{"formula": "WMoCr2C2", "sg": "Pm", "xc": "HSE06", "calculated band gap [eV]": 0.00}
{"formula": "X2-Y2SiO5", "sg": "No. 15", "case": "(001)-plane biaxial strain: +2%, cell clamped out of plane", "xc": "r²SCANh", "calculated band gap [eV]": 6.09, "measured": "unstrained Y2SiO5 (C2/c): optical gap 6.69 eV (8 K)"}
{"formula": "Co2FeAl4", "sg": "No. 107", "xc": "PBEsol", "calculated band gap [eV]": 0.00}
{"formula": "YScO3", "sg": "No. 62", "case": "uniaxial strain ε = -3% along [001]", "xc": "PBEsol", "calculated band gap [eV]": 4.56, "measured": "YScO3 (amorphous): band gap 6.0 eV (film)"}
{"formula": "BaTeF6", "sg": "No. 5", "xc": "DD-r²SCANH", "calculated band gap [eV]": 8.17}
{"formula": "PbGaBO4", "sg": "No. 62", "xc": "B3LYP", "calculated band gap [eV]": 4.75}
{"formula": "In5As3S3", "sg": "No. 25", "case": "under biaxial strain of +3.6% in the (010) plane", "xc": "HSE06", "calculated band gap [eV]": 0.97}
{"formula": "CS2", "sg": "Cmce", "case": "+1.5% biaxial strain in the (010) plane", "xc": "r²SCAN+D3(BJ)", "calculated band gap [eV]": 3.31}
{"formula": "MnCdS2", "sg": "P-4m2", "xc": "rev-vdW-DF2", "remark": "not the ground state", "calculated band gap [eV]": 0.75, "measured": "Mn0.5Cd0.5S (alloy): optical gap 2.24 eV (powder, direct-gap plot, (αhν)^2, diffuse reflectance Tauc plot)"}
{"formula": "Co7Sn", "sg": "No. 225", "case": "fixed Pd7Sn cell", "xc": "OFR2", "calculated band gap [eV]": 0.00}
{"formula": "AgScTe2", "sg": "I-42d", "xc": "HSEsol", "calculated band gap [eV]": 2.14}
{"formula": "LaCo2B2", "sg": "I4/mmm", "case": "-1.5% uniaxial strain along [001]", "xc": "LAK", "calculated band gap [eV]": 0.00, "measured": "unstrained LaCo2B2 (I4/mmm): band gap 0 eV (metallic, no gap)"}
{"formula": "double perovskite Ba2InNbO6", "xc": "DD-r²SCANH", "calculated band gap [eV]": 5.88}
{"formula": "Pt2CoPdNi4Si4", "sg": "No. 38", "case": "under biaxial strain of +1% in the (001) plane", "xc": "r²SCAN", "calculated band gap [eV]": 0.00}
{"formula": "TaAg", "sg": "No. 67", "xc": "r²SCAN", "calculated band gap [eV]": 0.00}
{"formula": "Sc3Au2Zn4", "sg": "No. 12", "xc": "PBEsol", "calculated band gap [eV]": 0.00}
{"formula": "SbN9", "sg": "No. 148", "xc": "MVS", "calculated band gap [eV]": 3.42}
{"formula": "AgAlSiTe2Se2", "sg": "C2", "case": "C2 order with 33% unlike pairs", "xc": "HLE17", "calculated band gap [eV]": 1.54}
{"formula": "ordered Ga0.875Al0.125N", "sg": "No. 8", "case": "at p = 6 GPa", "xc": "LDA", "calculated band gap [eV]": 2.48}
{"formula": "In3Ba2SrAsSb2", "sg": "No. 38", "case": "fixed Na3Ba2SrAsSb2 cell", "xc": "HSE06", "calculated band gap [eV]": 0.00}
{"formula": "SrPbHf2O6", "sg": "No. 51", "case": "ordering with Pmma symmetry, 67% of pairs unlike", "xc": "TPSS", "calculated band gap [eV]": 3.47}
{"formula": "Fe5Co2Pt", "sg": "R3m", "case": "on the lattice of Fe5Co2Ni", "xc": "r²SCAN", "calculated band gap [eV]": 0.00}
{"formula": "Zr4Co2NiZn", "sg": "No. 166", "xc": "HSE03", "calculated band gap [eV]": 0.00}
{"formula": "SrMnSO6", "sg": "No. 149", "xc": "evGW0@r²SCAN", "calculated band gap [eV]": 3.96}